Computed values

At the DFT (LDA) level, UGeSe in I4/mmm, no. 139 (under uniaxial strain of +1.5% in the [001] direction, other dimensions fixed) shows an electronic DOS in a window of about ±0.2 eV centered on the Fermi energy of 1.857 states/eV per atom, a spin polarisation of the electronic states near the Fermi level of 72.53 % and a maximum spin magnetic moment on a single atom of 1.630 Bohr magnetons. Measurements on unstrained UGeSe (UGeTe type, I4/mmm) find an ordered moment of 0.3 μB (for U).
According to DFT-PBEsol, LaPtIn4Ga2 in P4/mmm (+3% biaxial strain in the (001) plane) has a cell volume per atom of 23.0 Å³ per atom.
According to PET-OMat-S (machine-learned potential), Cs2CdAsH in P21/m, no. 11 has a cell volume per atom of 36.2 Å³ per atom.
According to DFT-PBEsol, SbSO in I4/mmm, no. 139 has an E_form of -0.79 eV/atom.
At the TM level, AgVF6 in R-3 shows a cell volume per atom of 13.0 Å³ per atom.
According to MN15-L, Se2S in P21 (at 8 GPa) (remark: doubtful) has an electron effective mass m* of 0.33 m₀.
At the HSE06+D3(BJ) level, manganous bromide in C2/m, no. 12 shows a calculated bandgap energy of 4.36 eV. As measured, MnBr2 (P-3m1) has a band gap of 4.4 eV (film, 1 layer, 1.7 K, scanning tunnelling spectroscopy).
At the PET-OMat-S (machine-learned potential) level, Pb3AsClBr2 in P4/mmm, no. 123 shows an E_form of -0.69 eV/atom.
At the TASK level, rhombohedral perovskite lanthanum aluminium oxide (+4.5% [0001]/[11-20] shear strain) shows a hole eff. mass (directional harmonic avg.) of 1.430 m₀ and a 50th-percentile optical transition energy of 10.86 eV.
At the DFT-PBEsol level, full-Heusler MnFe2Si (-1.5% (001) biaxial strain) shows an electronic DOS in a window of about ±0.2 eV centered on the Fermi energy of 0.889 states/eV per atom, a mean Fermi speed of 1.388 10⁵ m/s, a spin polarisation of the electronic states near the Fermi level of 96.48 %, a maximum spin magnetic moment on a single atom of 2.330 Bohr magnetons, a strain energy per atom of 0.477 meV per atom and a mean biaxial stress (tension positive) of -1.438 GPa.
At the PET-OMat-S (machine-learned potential) level, Ca2Co3P in R-3m, no. 166 shows a lowest Γ-point phonon frequency excluding acoustic modes (imaginary reported as negative) of -107.2 cm⁻¹.
According to DFT-r2SCAN, ZrTaW2C4 in C2/m, no. 12 has an electronic DOS in a window of about ±0.2 eV centered on the Fermi energy of 0.215 states/eV per atom.
According to DFT-HSE06, VIrRhCo in Pmmm, no. 47 (under 4 GPa) has a cell volume per atom of 12.3 Å³ per atom.
According to DFT-PBEsol, Ga4Se3S2 in C2/m has an electronic DOS in a window of about ±0.2 eV centered on the Fermi energy of 0.199 states/eV per atom.
According to mBJ, SrCaSb4O8 in Cm, no. 8 has an onset energy of strong light absorption (abs. coeff. 10/μm) of 3.989 eV, a reflectivity R(λ = 589 nm) of 11.78 %, an optical constant n at 589 nm of 2.045, an extinction coefficient at 589 nm of 0.000, an optical constant n at 193 nm of 1.991 and an extinction coefficient at 193 nm of 1.057.
According to DFT-PBEsol, BaScIrO6 in P312, no. 149 has a cell volume per atom of 15.4 Å³ per atom.
According to LMBJ, silicon(IV) selenide in C2/c, no. 15 has a calculated direct band gap of 1.373 eV.
According to LAK, AlB3P3As in Cm (remark: doubtful: it includes the strain energy of another functional's geometry) has an E_form of -0.18 eV/atom.
At the PET-OMAD-S (machine-learned potential) level, Au2In2Sn in P-3m1, no. 164 shows a compression modulus of 66 GPa.
According to DFT-PBEsol, MnFePt3Ni3 in C2/m, no. 12 has a mean distance d_avg of the 12 nearest atoms from the Pt site of 2.621 Å.
At the DFT-r2SCAN level, AlGa3AsSb3 in P3m1, no. 156 shows a cell volume per atom of 27.5 Å³ per atom.
At the PET-OMAD-S+D3(BJ) (machine-learned potential) level, CN in Pnnm, no. 58 shows a cell volume per atom of 6.1 Å³ per atom.
According to TASK, B7P3As2Sb2 in R3m has a hole eff. mass (directional harmonic avg.) of 0.293 m₀.
According to rVV10, C11H20N2Se3 in P1, no. 1 (remark: doubtful) has a hole eff. mass (directional harmonic avg.) of 5.006 m₀.